When MgTe (P63mc) is measured, the volume is 32.42 Å³/atom (diffraction). With DFT (PBE), we obtain for B8 magnesium telluride a volume of 26.7 Å³/atom.
Calculations on ScBiFe2O6 in R3 (at 3 GPa) with DFT (PBE) yield a largest spin moment on one atom of 3.528 μB.
Calculations on LaAuGe in No. 186 with DFT (PBE) yield an energy of formation of -0.89 eV/atom.
With DFT (LDA), we obtain for PbSnAs2 in No. 160 (pressure: 2 GPa) a volume of 30.7 Å³/atom.
Calculations on Hf2TiMoN4 in No. 160 (biaxial ε∥ = +0.75%, (11-20) plane) with DFT (PBE) yield a density of states within about 0.2 eV of the Fermi level of 0.464 states/eV per atom, an energy relative to the unstrained cell of 1.570 meV/atom and a mean in-plane stress, positive in tension of 3.439 GPa.
With HSE06@PBE, we obtain for Mg2Zn2SiGeO8 in Imm2 a theoretical smallest direct gap of 4.475 eV.
In experiments on RbCl (Fm-3m), the band gap is 8.2 eV (rocksalt, 80 K, direct, Γ15(3/2)-Γ1 interband threshold, optical absorption). With B3LYP, we obtain for rock-salt rubidium chloride in No. 225 a theoretical smallest direct gap of 6.625 eV.
Experiment gives Cs2SnCl6 (Fm-3m) a band gap of 3.9 eV (vacancy-ordered double perovskite). Calculations on vacancy-ordered double perovskite cesium hexachlorostannate(IV) with HSEsol yield a theoretical band gap of 3.91 eV.
With PET-MAD-S 1.6 (machine-learned potential), we obtain for HfWO5 in Pmma (at 5 GPa) (remark: without LO-TO splitting) a top optical phonon of 1011 cm-1.
Calculations on In2GaPAs2 in Imm2 with vdW-DF-C09 (remark: without LO-TO splitting) yield a top optical phonon of 316 cm-1.
Calculations on AlWNb in No. 44 (pressure: 16 GPa) with DFT (PBE) yield a lattice constant a of 2.674 Å, a lattice constant b of 4.207 Å, a lattice constant c of 8.244 Å, a density of 10.88 g/cm³, a mean distance to the nearest neighbour of 2.674 Å and a mean distance from the Nb site to its 12 nearest neighbours of 2.805 Å.
In the lab, GaAlO3 (alloy, R-3c) shows a band gap of 6.45 eV (film, XPS energy-loss onset). With HSEsol, we obtain for monoclinic GaAlO3 in C2/m (-0.8% uniaxial strain along [100]) a theoretical smallest direct gap of 5.418 eV.
With DFT (r2SCAN), we obtain for cubic strontium hafnium oxide a bulk modulus of 180 GPa.
With MACE-MPA-0+D3(BJ) (machine-learned potential), we obtain for InB3N2P2 in Pmm2 (remark: doubtful: it relaxed to a cell whose proportions differ from the given one's by over 8%) a volume of 14.7 Å³/atom.
With PET-OMAD-S (machine-learned potential), we obtain for Pb2ZrSnO6 in No. 25 a volume of 14.1 Å³/atom.
Calculations on SiN2O7 in No. 176 with DFT (LDA) yield an energy of formation of -0.80 eV/atom.
As measured, Au (Fm-3m) has a volume of 16.96 Å³/atom (diffraction). Calculations on bcc gold with DFT (PBE) yield a volume of 18.0 Å³/atom.
Calculations on NaHTi2O5 in No. 8 with DFT (r2SCAN) (remark: doubtful: it includes the strain energy of another functional's geometry) yield an energy of formation of -2.62 eV/atom.
Calculations on La2CoNiSe6 in No. 148 with DFT (PBE) yield a volume of 21.6 Å³/atom.
Calculations on W6PtAg in No. 200 with EAM (force field) yield a volume of 16.7 Å³/atom.
With DFT (PBEsol), we obtain for BaSr2Ti3O9 in No. 164 (biaxial ε∥ = +0.75%, (0001) plane) a lowest optical phonon at the zone centre (negative if imaginary) of -131.5 cm⁻¹, a mean electronic relative permittivity of 6.526 and a long-wavelength refractive index (mean over directions) of 2.554.
Calculations on a sheet of Ga2Te3 (digallium tritelluride) with DFT (PBEsol) yield a mean distance to the nearest neighbour of 2.750 Å, a height between the outermost atoms of 6.681 Å, a lattice constant a of 3.940 Å and a mean distance from the Ga site to its 6 nearest neighbours of 2.828 Å.
With DFT (PBEsol), we obtain for ordered Cd0.5Zn0.5Ga2O4 in No. 216 (biaxial ε∥ = -2.4%, (110) plane) (remark: doubtful) a hole mass (harmonic mean over directions) of 1.862 m_e.
Calculations on BaNi4PbSi2 in No. 187 with SevenNet-0 (machine-learned potential) yield an energy of formation of -0.30 eV/atom.